Simulation summary

Crystal; Space group; System; Theory; Atomic volume [A^3/atom]; measured
3R-niobium diselenide; R3m, #160; (0001) in-plane biaxial strain of -3%; GFN1-xTB (tight binding); 16.8; unstrained NbSe2 (R3m): volume = 21.62 Å³/atom (diffraction)
cubic Li2S (lithium sulfide); Fm-3m, #225; P = 4 GPa; LDA+SOC; 13.3; Li2S (Fm-3m) at ambient pressure: volume = 15.62 Å³/atom (diffraction)
10H-silicon carbide; P3m1, #156; -; DFT (PBEsol); 10.4; volume = 10.34 Å³/atom (diffraction)
low-temperature tetragonal NiO4Pr2; -; -; PBE+U; 13.6; volume = 13.10 Å³/atom (diffraction)
B2 cesium chloride; -; -; MS2; 35.4; volume = 34.84 Å³/atom (diffraction)
trigonal Ce2ZrS6 (cerium zirconium sulfide); P-3m1, #164; -; DFT (PBEsol); 21.5; -
orthorhombic ZrNiSi2 (zirconium nickel silicide); Pmn2_1, #31; (001) in-plane biaxial strain of -1.6%; MACE-MPA-0 (machine-learned potential); 14.1; -
orthorhombic Pb2Se2SnTe; Immm, #71; -; DFT (PBE); 30.8; -